DFT results

formula; space group; case; functional; remark; result; lab value
Ca2GeTe2F2; P-4m2; -; LC-ωPBE; -; calculated minimum vertical band gap 5.921 eV; -
Al2NiMo; No. 123; -; PBEsol; -; bulk modulus 178 GPa; -
magnesium boron nitride; No. 194; +1.6% biaxial strain in the (10-10) plane; HSE06; -; calculated band gap 2.58 eV; -
ordered Mg0.2Hg0.2Zn0.6Te; No. 160; -; PBEsol; -; formation energy from the elements -0.41 eV atom⁻¹; -
VZrTi2Ge2; No. 115; -1.5% biaxial strain in the (001) plane; PET-OMat-S (machine-learned potential); without LO-TO splitting; ω_max(Γ) 335 cm^-1; -
Bi2O2Se; I4/mmm; +2.4% shear strain between [100] and [001]; optB88-vdW; -; "strain-induced change in total energy 0.731 meV atom⁻¹; shear stress 0.530 GPa"; -
Cu4PtNb; No. 216; +1.6% biaxial strain in the (110) plane; PBEsol; -; minimum optical phonon frequency ω_min at the Γ point (imaginary modes negative) 90.09 cm^-1; -
ZrAu2Cs2S3Se; No. 1; -; PBEsol; -; bulk modulus 31 GPa; -
LaCo2Si; R-3m; -; r2SCAN; -; "density of electronic states g(E) within roughly 0.2 eV on either side of the Fermi level 0.832 states/eV per atom; mean magnitude of the group velocity on the Fermi surface 2.620 10⁵ m/s"; -
MgCu4In; F-43m; -; WC; -; formation energy from the elements -0.13 eV atom⁻¹; -
La2PtPb3; Imm2; -; PET-OMAD-S (machine-learned potential); -; minimum optical phonon frequency ω_min at the Γ point (imaginary modes negative) 24.20 cm^-1; -
Al2VTi3C2; No. 156; -; WC; doubtful: the average over energy may be far from the value at the Fermi level itself, and can even change the other way; density of electronic states g(E) within roughly 0.2 eV on either side of the Fermi level 0.434 states/eV per atom; -
GaTiB; No. 187; -; r2SCAN; -; "mass density 5.842 g/cc; average nearest-neighbor distance 2.241 Å; average nearest-neighbor distance around B (CN = 3) 2.037 Å; average nearest-neighbor distance around Ga (CN = 3) 2.037 Å"; -
AgPt2Ta; No. 139; on the lattice of HfPt2Ag; LAK; -; calculated band gap 0.00 eV; -
FeN4; P-1; -2% biaxial strain in the (001) plane; PBEsol; without LO-TO splitting; ω_max(Γ) 1220 cm^-1; -
cesium hexachlorotitanate; No. 164; -; LDA; -; formation energy from the elements -2.13 eV atom⁻¹; Cs2TiCl6 (Fm-3m): formation enthalpy -1797 kJ/mol
Al3Ir2; No. 139; -; HSEsol; without LO-TO splitting; ω_max(Γ) 431 cm^-1; -
ordered LiMg0.25Zn0.75As; No. 215; -; PBEsol; -; bulk modulus 57 GPa; -
Sn2TiSr3O9; No. 164; -; SevenNet-l3i5 (machine-learned potential); -; formation energy from the elements -2.50 eV atom⁻¹; -
Cu2ZnSiS2Te2; C2; -; PBEsol; -; cell volume per atom 21.4 A^3/atom; -
BeCd4Te5; No. 160; +2% uniaxial strain along [0001], other dimensions held; r2SCAN; doubtful; "orientationally averaged electronic relative permittivity εr,∞ 7.454; n_avg (long-wavelength limit, mean over directions) 2.730"; -
strontium disulfide; No. 71; -; N12; -; minimum optical phonon frequency ω_min at the Γ point (imaginary modes negative) 115.8 cm^-1; -
indium antimonide; -; -; PBEsol; without LO-TO splitting; ω_max(Γ) 175 cm^-1; highest zone-centre phonon 179.6 cm⁻¹ (zincblende, 300 K, polarized micro-Raman)
AgPd; No. 59; -; LDA; doubtful; mean magnitude of the group velocity on the Fermi surface 3.740 10⁵ m/s; -